First-principles data

## Ga4N3F3 in Cm
DFT (PBEsol) results
calculated lowest direct bandgap: 0.831 eV

## anatase TiO2 in I41/amd, -2% biaxial strain in the (001) plane
rev-vdW-DF2 results
calculated lowest direct bandgap: 2.612 eV
experiment: unstrained TiO2 (anatase, I41/amd): smallest direct gap = 3.98 eV (experiment quoted from earlier work)

## SnSTe in I212121
HSE06 hybrid DFT results
calculated lowest direct bandgap: 1.790 eV

## cubic AuNa3Te2 in I4_132, under uniaxial strain of +3.6% in the [111] direction, other dimensions fixed
DFT (PBEsol) results
calculated lowest direct bandgap: 2.017 eV

## orthorhombic Cu2Rb2STe in Amm2, uniaxial strain ∥ [010]: +1.5%
HSE06 hybrid DFT results
calculated lowest direct bandgap: 2.579 eV

## monoclinic Ag3K2RbC6 in C2/m
evGW@r2SCAN results
calculated lowest direct bandgap: 5.022 eV

## trigonal RhLiCs2F6 in P-3m1
MS-B86bl results
calculated lowest direct bandgap: 2.854 eV

## triclinic C7H10O5 in P1
GW (G₀W₀@r2SCAN) results
calculated lowest direct bandgap: 8.590 eV

## orthorhombic Ga2Ca2O5 in Ima2, uniaxial strain ∥ [010]: -1.2%
HSEsol results
calculated lowest direct bandgap: 3.925 eV
median photon energy of the optical transitions: 10.82 eV

## ZnGeSe3 in R-3
HSE06 hybrid DFT results
calculated lowest direct bandgap: 0.860 eV

## trigonal Be7MgS5Se3 in P3m1
r2SCAN+rVV10 results
calculated lowest direct bandgap: 3.890 eV

## InGaSSe in R3m, -0.8% biaxial strain in the (0001) plane
evGW@r2SCAN results
calculated lowest direct bandgap: 2.087 eV

## tetragonal Bi2Ca2Sr2Se in I4/mmm
WC results
calculated lowest direct bandgap: 0.422 eV

## C9H8BrNS in P-1
r2SCAN+D3(BJ) results
calculated lowest direct bandgap: 2.237 eV

## monoclinic AgScBaSe3 in P2_1/m, under biaxial strain of -1.6% in the (001) plane
TASK results
calculated lowest direct bandgap: 1.527 eV

## Hf2SSe3 in P3m1, -3% biaxial strain in the (0001) plane
r2SCAN+D3(BJ) results
calculated lowest direct bandgap: 1.450 eV
experiment: unstrained Hf2SSe3 (alloy, P-3m1): band gap = 1.35 eV (300 K, optical absorption edge)